First-principles data

[MACE-MPA-0 (machine-learned potential)] triclinic In₁₂C₂P₃N (P1, triclinic), -1.2% isotropic strain within the (001) plane: cell volume per atom = 21.4 Å³ per atom
[GGA-PBEsol] Cu2ZnZrSe4 (Aem2): cell volume per atom = 22.5 Å³ per atom
[GGA-PBEsol] ScTa2Ga4 (I4/mmm): cell volume per atom = 16.8 Å³ per atom
[GGA-PBEsol] TlSb2Se (P-1): cell volume per atom = 30.6 Å³ per atom
[r²SCAN] orthorhombic CsMg₂Cd₂As₃ (Pmmm, orthorhombic): cell volume per atom = 27.5 Å³ per atom
[LDA] hexagonal NaBeAs (P6₃/mmc, hexagonal), +1% isotropic strain within the (101̄0) plane: cell volume per atom = 18.0 Å³ per atom [measured: unstrained NaBeAs (P63/mmc): volume = 18.85 Å³/atom (diffraction)]
[GGA-PBEsol] EuPtAl2 (Cmcm): cell volume per atom = 20.0 Å³ per atom
[GGA-PBEsol] monoclinic Au₃BiS₄ (C2/m, monoclinic): cell volume per atom = 20.5 Å³ per atom
[optPBE-vdW] cubic ZrRuFeGe (F4̄3m, cubic): cell volume per atom = 14.8 Å³ per atom
[GGA-PBEsol] monoclinic CuHg₂GaSe₃S (Cm, monoclinic), Cm site ordering, fraction of unlike pairs = 67%: cell volume per atom = 24.3 Å³ per atom
[r²SCAN] Cd4AsSe2I (C2): cell volume per atom = 31.2 Å³ per atom
[SOGGA] trigonal SrGaSiH (P3m1, trigonal), -1.2% isotropic strain within the (101̄0) plane: cell volume per atom = 17.5 Å³ per atom [measured: unstrained SrGaSiH (P3m1): volume = 19.00 Å³/atom (diffraction)]
[GGA-PBEsol] hcp Ru: cell volume per atom = 13.3 Å³ per atom [measured: volume = 13.57 Å³/atom (diffraction)]
[GGA-PBEsol] orthorhombic BeHgCdS₃ (Imm2, orthorhombic): cell volume per atom = 21.0 Å³ per atom
[PET-MAD-S 1.6 (machine-learned potential)] Cd2Pb2Se3Te (P3m1): cell volume per atom = 35.5 Å³ per atom
[PET-MAD-S 1.6 (machine-learned potential)] gurimite (Ba₃V₂O₈), ε_[11̄00] = +1%, uniaxial: cell volume per atom = 15.9 Å³ per atom [measured: unstrained Ba3V2O8 (R-3m): volume = 15.70 Å³/atom (diffraction)]